Calculated properties

We ran r2SCAN on the (11-20) surface of ScAgGa [P63/mmc] (4.4 Å film) and found that its calculated band gap is 0.00 eV.

When zircon-type GdO₄V is calculated with PET-OMat-S (machine-learned potential), the volume is 14.2 Å³ per atom. Measurements on it find a volume of 13.86 Å³/atom (293 K, diffraction).